Computed values

crystal  space group  theory  result  experimental value
Zn3Ni2Mn4O12  C2/c, No. 15  HSE06  maximum absolute site-projected moment within Mn spheres 3.33 μB; maximum absolute site-projected moment within Ni spheres 1.68 μB  -
Sr3LaCo4O12  Pm, No. 6  HSE06  calculated minimum direct band gap 2.15 eV  -
Zr2Ni2IrPtAl2  P-4m2  r²SCAN  magnitude of the Al quadrupole coupling constant 1.39 MHz; frequency of the uppermost Al NQR line 0.417 MHz  -
SnBr2  P63/m, No. 176  HSE06  calculated minimum direct band gap 3.19 eV; calculated band gap including spin-orbit coupling 3.11 eV; calculated spin-orbit-corrected direct band-gap energy 3.11 eV  SnBr2 (Pnma): band gap 3.4 eV (powder, 300 K, diffuse reflectance), band gap 3.4 eV
LiTcO4·3H2O  P63mc, No. 186  r²SCAN+rVV10  effective mass of holes in the a–b plane 26 m0; hole mass parallel to the c-axis 2.7 m0  -
BaMgMnS3  Cmcm, No. 63  r²SCAN  elastic tensor component C11 96.9 GPa; elastic tensor component C12 33.7 GPa; elastic tensor component C13 34.8 GPa; elastic tensor component C22 89.3 GPa; elastic tensor component C23 24.1 GPa; elastic tensor component C33 84.1 GPa  -
Hf2ZrO  Pnna, No. 52  r²SCAN  Drude plasma energy ħΩ_p 2.90 eV; root mean square (RMS) electron velocity on the Fermi surface 3.64 ×10⁵ m/s; bulk resistivity × electron mean free path 22.4 ×10⁻¹⁶ Ω m²; smallest principal plasma frequency 1.82 eV; maximum plasma frequency 4.10 eV; resistivity–mean free path product along the best axis 11.9 ×10⁻¹⁶ Ω m²  -
AgSbF6  P-31c  r²SCAN  effective mass of conduction electrons within the a–b plane 0.65 m0; electron effective mass along c 0.59 m0  -